DFT results

MgSe in R3m, no. 160, uniaxial strain ∥ [1-100]: -1.6% by PET-MAD-S 1.6+D3(BJ) (machine-learned potential) => volume per atom 26 Å³/atom
Bi2SiO5 in Cmc21, +1.2% shear strain between [001] and [010] by DFT-r2SCAN => mean nearest-neighbour distance 1.892 Å, minimum first-shell distance around Bi 2.161 Å, maximum distance from Bi to its first-shell neighbors 2.576 Å
AuBO2 in Cc by DFT-PBEsol => lowest zone-centre optic mode frequency (negative when imaginary) 78.86 cm-1
rutile GeO2 in P42/mnm, +3.6% shear strain between [001] and [100] by DFT-r2SCAN (remark: without LO-TO splitting) => maximum zone-center phonon frequency (no LO-TO splitting) 856 cm-1; vs measured: unstrained GeO2 (rutile-type, P42/mnm): highest zone-centre phonon = 873 cm⁻¹ (300 K, micro-Raman spectroscopy)